| formula | symmetry | system | measured | method | remark | result |
|---|---|---|---|---|---|---|
| ilmenite-type ZnGeO3 | R-3 | Zn_Ge (q = 0) center, 40-atom cell, from the pure elements | - | PBE | - | formation energy 4.1 eV |
| rhombohedral lithium tantalum niobium oxide Li2TaNbO6 | R3 | V_Ta (q = 0) center, 40-atom cell, from the pure elements | - | PET-OMat-S (machine-learned potential) | - | formation energy 17.3 eV |
| orthorhombic hafnium tungsten oxide HfWO4 | Cmmm | - | - | PBE | - | lowest optical phonon at the zone centre (negative if imaginary) -127.3 cm⁻¹ |
| GeCrTe3 | - | V_Te (q = 0) center in a sheet, 30-atom cell | - | PBEsol | doubtful | electron affinity 5.0 eV |
| monoclinic ordered GaSe0.25S0.75 | Cm | 2D sheet, 2 layers | - | PBEsol+D3(BJ) | doubtful | electron affinity 3.8 eV |
| hexagonal ordered Sn0.5Ge0.5 | P-6m2 | - | - | PET-OMAD-S (machine-learned potential) | - | formation energy 0.0 eV per atom |
| rock-salt ZnO | Fm-3m | (001) surface, 6.4 Å film | bulk ZnO (hexagonal): band gap = 3.3 eV (4 K, direct) | WC | - | theoretical band gap 0.8 eV |
| tetragonal ordered Hg0.5Cd0.5Te | I-42d | - | - | r2SCAN | - | theoretical band gap 0.4 eV |
| orthorhombic strontium copper oxide Sr2CuO3(010) slab | Immm | 4.0 Å film | - | PBE | - | density of states within about 0.2 eV of the Fermi level 0.711 states/eV per atom |
| TiSnS3Se | P3m1 | Sb substituting for Sn, 1 in 4 | - | PBE+D3(BJ) | - | lattice constant a 3.563 Å; lattice constant c 11.55 Å; mean distance from the doped site to its 6 nearest neighbours 2.591 Å; change in volume per atom 0.339 % |
| ordered GeTe0.25Se0.75 | - | 2D sheet | - | PBE | - | electron affinity 3.4 eV |
| orthorhombic ordered Ta0.5Nb0.5N | Pmma | V_Nb (q = 0) center, 32-atom cell | - | PBEsol | - | mean outward shift of the defect site's first shell of neighbours 0.066 Å; largest shift of a host atom 0.089 Å |
| zinc-blende AlP(110) slab | F-43m | 9.7 Å film | - | LDA | - | electron affinity 4.8 eV |
| monoclinic Ga3Al2P3As2 | Cm | Sn_Al center (next to 1 As and 3 P), 1 in 6 | - | PBEsol | - | substitution energy 1.9 eV |
| monoclinic tin magnesium oxide SnMgO2(010) slab | P2_1/m | 3.5 Å film | - | HSE06@PBE | - | theoretical smallest direct gap 2.824 eV |
| defect chalcopyrite ZnGa2S4 | - | - | a = 5.274, c = 10.44 Å (defect chalcopyrite, 298 K, structure assignment uncertain) | r2SCAN | - | lattice constant a 5.312 Å; lattice constant c 10.39 Å |
| 1T-NbS2 | P-3m1 | 2D sheet, 3 layers | - | PBE+D3(BJ) | - | mean distance to the nearest neighbour 2.470 Å; height between the outermost atoms 14.60 Å; mean spacing of the layers 5.742 Å |
| spinel CdCr2S4 | Fd-3m | - | saturation moment per atom = 0.793 μB (spinel, single crystal, 4.2 K, vapor transport grown) | PBE | - | magnetic moment 0.9 μB per atom |
| orthorhombic barium lead titanium oxide BaPbTi2O6 | Imm2 | Fe_Ti center, 12.5% Fe | - | PBE0 | doubtful | theoretical widest gap near the Fermi level 1.866 eV |
| α-Ti | - | - | - | LDA | - | density of states within about 0.2 eV of the Fermi level 1.128 states/eV per atom; mean Fermi velocity 2.662 10⁵ m/s |
| monoclinic Bi4S4BrCl3 | Pm | - | - | PET-MAD-S 1.6+D3(BJ) (machine-learned potential) | - | shear modulus (Hill average) 12.05 GPa; Young's modulus (Hill average) 31.13 GPa; highest zone-centre vibration of the computed cell 299.8 cm⁻¹; energy of mixing from BiSBr and BiSCl in the Pnma structure 1.391 meV/atom; Poisson's ratio (Hill average) 0.292 |
| rhombohedral ordered In0.5Ga0.5S | R3m | - | - | LDA | - | hole mass (harmonic mean over directions) 0.266 m_e |
| tetragonal Si2GeC | P-4m2 | - | - | PBE | - | density of states within about 0.4 eV of the Fermi level 0.173 states/eV per atom |
| triclinic MoTe4Br | P-1 | 2D sheet, 2 layers | - | LAK | - | ionization energy 5.0 eV |
| tetragonal ordered Al0.2Sc0.8N | I4/m | S_N center (next to 2 Al and 4 Sc), 1 in 15 | - | PBE | doubtful | net spin moment of the cell 0.001 μB; largest spin moment on one atom 0.000 μB |
| CuPt-type In0.5Ga0.5As(11-20) slab | - | 10.4 Å film | - | PBE+D3(BJ) | doubtful: it includes the strain energy of another functional's geometry | surface energy 0.7 J/m² |
| calcium zinc antimonide CaZn2Sb2 | - | (10-11)-oriented slab, about 14 Å thick, with Mg for the outermost Zn | - | vdW-DF-cx | - | electron affinity 2.8 eV |
| orthorhombic-I HfO2(001) slab | Pbca | 15.1 Å film | bulk HfO2 (monoclinic, P21/c): smallest direct gap = 5.61 eV (powder, 300 K, diffuse reflectance) | PBEsol | - | theoretical smallest direct gap 3.482 eV |
| TiMoS4 | P-6m2 | Nb substituting for Ti, 1 in 4 | - | GFN1-xTB (tight binding) | doubtful: it relaxed to a cell whose proportions differ from the given one's by over 8% | density of states within about 0.4 eV of the Fermi level 0.404 states/eV per atom |
| orthorhombic Hf2As2BrI | Pmm2 | - | - | LDA | - | theoretical band gap 0.0 eV |
| orthorhombic ordered Sn0.125Ge0.875 | Amm2 | - | - | PBEsol | - | lattice constant a 4.099 Å; lattice constant b 8.195 Å; lattice constant c 11.61 Å |
| orthorhombic ZnSiO3 | Imm2 | - | - | PBE0 | - | theoretical widest gap near the Fermi level 4.869 eV; theoretical gap between filled and empty levels 4.869 eV |